Simulation summary

According to GGA-PBEsol, YCuIn5 in P4/mmm has a room-temperature resistivity of 16.5 μΩ cm. According to WC, Au₃Pt in P4/mmm has a density of states within about 0.4 eV of the Fermi energy of 0.464 states/eV per atom. According to r2SCAN+D3(BJ), V4C2AsP3 in Pm has a density of states within about 0.4 eV of the Fermi energy of 0.412 states/eV per atom and a highest Γ-point phonon frequency of the simulation cell of 669.1 cm-1. At the SevenNet-0 (machine-learned potential) level, In2Al3As2Sb3 in R3m shows an elastic stiffness c44 of 15.83 GPa, a Voigt-Reuss-Hill Poisson ratio ν_VRH of 0.337, a Vickers hardness (empirical model) of 2.556 GPa, a longitudinal wave velocity of the polycrystalline aggregate of 3.883 km s⁻¹, a shear sound speed (polycrystalline) of 1.925 km s⁻¹ and a Θ_D (elastic) of 207.0 K. At the LDA level, RhRu in I4₁/amd shows a density of states within about 0.2 eV of the Fermi energy of 1.222 states/eV per atom and a ⟨v_F⟩ of 4.968 10⁵ m/s. According to PET-OMAD-S+D3(BJ) (machine-learned potential), AuRb₂As in Cmcm has a bulk modulus K of 25 GPa. At the r²SCAN level, MgPtCuTl in F-43m (remark: without LO-TO splitting) shows a highest Γ-point phonon frequency of 232 cm-1. At the HSE level, ordered Mg₀.₅Zn₀.₅InF₃ in Fm3̄m shows a volume of 14.0 Å³ per atom. At the PET-OMat-S (machine-learned potential) level, GaAu₃Sr₂ in Pmm2 shows a volume of 25.9 Å³ per atom. According to GGA-PBEsol, trititanium aluminide in Pmmn has a density of states within about 0.2 eV of the Fermi energy of 0.936 states/eV per atom, a Hill-averaged shear modulus G_H of 64.74 GPa, a Hill Young's modulus E_H of 164.9 GPa, an energy difference ΔE with respect to the P63/mmc phase of 17.25 meV/atom, a Voigt-Reuss-Hill Poisson ratio ν_VRH of 0.274 and a longitudinal wave velocity of the polycrystalline aggregate of 6.890 km s⁻¹. Experiment gives Ti3Al (P63/mmc) a shear modulus of 59 GPa and a Poisson's ratio of 0.31 (polycrystal, 298 K). Experiment gives Ti3Al (α2, P63/mmc) a Young's modulus of 146 GPa. At the revM11 level, Al₃NAs₂ in I4̄m2 (+4.5% (001) biaxial strain) shows a calculated energy band gap of 6.24 eV. At the GW (G0W0@r2SCAN) level, Sc₂Se₂Te in Immm (+1.5% (100) biaxial strain) shows a calculated lowest direct band-gap energy E_dir of 2.478 eV.